Simulation summary

According to PBEsol+DMFT, TiSnTaSe6 (P3m1) has a calculated band gap of 0.0 eV. At the GW (G0W0@r2SCAN) level, BaCu2Se2 (Pnma) (biaxial ε∥ = +1.5%, (001) plane) shows a calculated band gap of 1.2 eV. Experimentally, BaCu2Se2 (Pnma) has an optical gap of 1.8 eV (roughly, at room temperature, by optical transmission and diffuse reflectance, on a polycrystal). At the DFT-PBEsol level, Mg3Y3Hg3TlIn2 (Imm2) shows a calculated band gap of 0.0 eV. At the DFT-r2SCAN level, Ca2PdAu3Al2 (P3m1) shows a calculated band gap of 0.0 eV. According to DFT-PBEsol, KCaNb2O6 (Cmmm) has a calculated band gap of 0.0 eV. According to DFT-HSE06, BaSrAg2Au2Sn2Se8 (P2) (biaxial ε∥ = -1%, (001) plane) has a calculated band gap of 1.3 eV. According to HISS, Co2Pt2Ni3 (Cm) has a calculated band gap of 0.0 eV. At the r2SCAN+D3(BJ) level, BaSr2Ca3 (P4/mmm) shows a calculated band gap of 0.0 eV. According to evGW0@r2SCAN, Al8Sb7As (Fmm2) has a calculated band gap of 1.8 eV. At the DFT-HSE06 level, Ga3As2Sb (P-3m1) shows a calculated band gap of 0.0 eV. According to DFT-HSE06, ZnIn4P4Se (R3m) has a calculated band gap of 1.4 eV. According to DFT-HSE06, Sn3Si5C8 (P3m1) (at the lattice parameters of Ge3Si5C8) has a calculated band gap of 0.0 eV.